Compound  Symmetry  Method  Calculated band gap [eV]  observed
Y4CuI5  C2/m  HSE  0.00  -
monoclinic Cu2GeS3  Cc  r2SCANh  1.16  band gap = 1.59 eV (exciton photoluminescence)
Cs3MnF7  P4/mbm  HSEsol  4.39  -
YTiSbO6  P312  G0W0 with spin-orbit coupling  5.18  -
Ba3GeO4  Pmn21  r²SCAN  2.87  -
Ba2GeP2  P21/c  HSEsol  0.89  -
sulvanite Cu3NbTe4  P-43m  DD-RSH-CAM with spin-orbit coupling  1.60  -
In4Se3  Pnnm  G0W0 with spin-orbit coupling  0.76  band gap = 0.64 eV (orthorhombic, direct)